Within WC, KNaMgTe2 (I-4m2) (remark: without LO-TO splitting) is found to have an ω_max(Γ) of 258 1/cm. Within PET-OMat-S (machine-learned potential), LiZn2ScSe4 (I-42m) (remark: without LO-TO splitting) is found to have an ω_max(Γ) of 329 1/cm. Within DFT (PBEsol), CaPd2PGe (I4mm) (remark: without LO-TO splitting) is found to have an ω_max(Γ) of 328 1/cm. Within vdW-DF2, NaGeCl3 (R3c) (remark: without LO-TO splitting) is found to have an ω_max(Γ) of 233 1/cm. Ta3Te4 (P63/m) was studied in hybrid DFT (HSE06) (remark: without LO-TO splitting), where its ω_max(Γ) equals 215 1/cm. V2Mn (I4/mmm) (-1.5% biaxial strain in the (110) plane, other dimensions held) was studied in hybrid DFT (HSE06) (remark: without LO-TO splitting), where its ω_max(Γ) equals 415 1/cm. eta-AuSn4 (Ccce) was studied in hybrid DFT (HSE06) (remark: without LO-TO splitting), where its ω_max(Γ) equals 142 1/cm. Ta6CN2 (P-31m) was studied in SevenNet-0 (machine-learned potential) (remark: without LO-TO splitting), where its ω_max(Γ) equals 543 1/cm. Within DFT (r2SCAN), zinc-blende AlAs (F-43m) (+1.5% uniaxial strain along [110]) (remark: without LO-TO splitting) is found to have an ω_max(Γ) of 357 1/cm. As measured, unstrained AlAs (zinc blende, F-43m) has a highest zone-centre phonon of 363 cm⁻¹ (Raman). Sr3Ag2Cd2P4 (P-3m1) was studied in PET-OMat-S (machine-learned potential) (remark: without LO-TO splitting), where its ω_max(Γ) equals 248 1/cm. Ti3WPd2 (Cmmm) (under 1.5 GPa pressure) was studied in DFT (PBEsol) (remark: without LO-TO splitting), where its ω_max(Γ) equals 265 1/cm. Within PET-OMat-S (machine-learned potential), RuPdNi2Si8 (P4/mmm) (remark: without LO-TO splitting) is found to have an ω_max(Γ) of 398 1/cm. SnGe4Si (P3m1) was studied in GFN1-xTB (tight binding) (remark: without LO-TO splitting), where its ω_max(Γ) equals 346 1/cm. Within DFT (r2SCAN), MgYCu2 (P63/mmc) (remark: without LO-TO splitting) is found to have an ω_max(Γ) of 269 1/cm. Within rVV10, NaH2N (P-421m) (-1.5% (001) biaxial strain) (remark: without LO-TO splitting) is found to have an ω_max(Γ) of 3267 1/cm. In the lab, unstrained NaH2N (Fddd) shows a highest zone-centre phonon of 3258 cm⁻¹ (powder, 295 K, Raman spectroscopy). Within DFT (PBEsol), Ga3AlAsSb3 (Pmm2) (-1.2% (100) biaxial strain) (remark: without LO-TO splitting) is found to have an ω_max(Γ) of 336 1/cm.